Cd6SSe5 (10-10) (P31m, #157), 6.4 Å thick film
functional: DFT-HSE06
E_vac − E_CBM: 3.8 eV

Sc4CoNi3 (P4/mmm, #123), substitutional Al impurity at the Ni site (Al(Ni)) (site 2 of 2), substitution level 1/12
functional: SevenNet-l3i5 (machine-learned potential)
ΔE_sub: 0.3 eV

AgCuAl (0 0 1) (P2_1/m, #11), 8.2 Å thick film
functional: DFT-r2SCAN
electron work function: 4.0 eV

MgSnCoF6 (P312, #149)
functional: HISS
magnetic moment: 0.3 Bohr magnetons per atom

corundum-type In2O3, substitutional P impurity at the O site (P(O)), substitution level 1/18
functional: DFT-HSE06
computed largest gap near EF: 0.719 eV
computed energy separation between the highest filled and lowest empty states: 0.719 eV
net spin magnetisation per cell: 1 μB
largest on-site spin moment: 0.534 μB
experiment: undoped In2O3 (corundum type, R-3c): band gap 3.0 eV (approximate)

Fe5Co3Pd2 (1 0 1) (P4/mmm, #123), 10.8 Å thick film
functional: DFT-r2SCAN
density of electronic states g(E) within roughly 0.2 eV on either side of the Fermi level: 0.431 states/eV per atom
spin polarization P close to the Fermi level: -38.97 %
largest on-site spin moment: 3.363 μB

Mn2Al3Ga3 (C222)
functional: DFT-HSE06
magnetic moment: 0.9 Bohr magnetons per atom

Mg4TeS3O16 (P-43m, #215)
functional: DFT-PBEsol
enthalpy of formation: -1.9 eV/atom

RhPt2Bi4 (0 0 1) (C2/m, #12), 6.1 Å thick film
functional: r2SCAN+D3(BJ)-ATM
remark: doubtful
density of electronic states g(E) within roughly 0.2 eV on either side of the Fermi level: 0.646 states/eV per atom

Y3ZnGa3Ge2 (P31m, #157), neutral vacant Ge site (Va(Ge)), 27-atom simulation cell, with respect to the elemental phases
functional: SevenNet-l3i5 (machine-learned potential)
formation enthalpy: 1.2 eV

MgPd5Zn2 (1 0 0) (I4/mmm, #139), 8.2 Å thick film
functional: DFT-HSE06
density of electronic states g(E) within roughly 0.2 eV on either side of the Fermi level: 0.152 states/eV per atom

Rh2CuAl (P4/mmm, #123), neutral Cu-on-Rh antisite (Cu(Rh)), supercell size: 32 atoms
functional: DFT-r2SCAN
average outward movement of the atoms coordinating the defect site: -0.007 Å
largest host-atom relaxation distance: 0.047 Å

Au3Sn2Ge2 (C2/m, #12)
functional: AM05
density of electronic states g(E) within roughly 0.2 eV on either side of the Fermi level: 0.336 states/eV per atom

Li2NiO2, (0001)-oriented film, thickness ≈ 10 Å
functional: DFT-r2SCAN
largest on-site spin moment: 1.621 μB

MgMnIn4Se5S3 (P1, #1)
functional: DFT-r2SCAN
remark: doubtful: it includes the strain energy of another functional's geometry
excess enthalpy over a mechanical mixture of R3m MgMnIn4S8 and R3m MgMnIn4Se8: 12.70 meV/atom

SiAs, nanosheet
functional: DFT-PBEsol
ionization potential: 5.4 eV

AuCu3-type YTl3 (1 1 1), 8.1 Å thick film
functional: DFT-PBEsol
surface energy per unit area: 0.7 J m⁻²

CoPt2Pd2 (1 1 0) (I4/mmm, #139), 5.7 Å thick film
functional: DFT-PBEsol
electron work function: 5.3 eV

IrAl6Si2 (P-62m), (10-10) surface, 5.8 Å film
functional: r2SCAN+SOC
density of electronic states g(E) within roughly 0.2 eV on either side of the Fermi level: 0.274 states/eV per atom

CsScS2 (P63/mmc), Lu substituting for Sc, 1 in 8
functional: r2SCAN+SOC
computed largest gap near EF: 2.037 eV
computed energy separation between the highest filled and lowest empty states: 2.037 eV

TiMo3 (Fm-3m), Sc substituting for Ti, 1 in 8
functional: DFT-PBEsol
density of electronic states g(E) within roughly 0.4 eV on either side of the Fermi level: 0.817 states/eV per atom

Ba2BiNbO6 (I4/m, #87), substitutional Ti impurity at the Nb site (Ti(Nb)), substitution level 1/4
functional: DFT-r2SCAN
computed largest gap near EF: 2.269 eV
computed energy separation between the highest filled and lowest empty states: 0.000 eV
experiment: Ba2BiNbO6 (double perovskite, R-3): band gap 2.8 eV (film, 300 K, UV-vis-NIR absorption)

HfNb2Mo (P4/mmm), Pb substituting for Nb, 1 in 16
functional: DFT-r2SCAN
ΔE_sub: 0.6 eV

TiMn2Ga3, (100)-oriented film, ~8 Å slab cut parallel to {110} of the tetragonal parent structure, with Sn occupying the outermost Ga sites
functional: DFT-r2SCAN
remark: doubtful
electron work function: 4.0 eV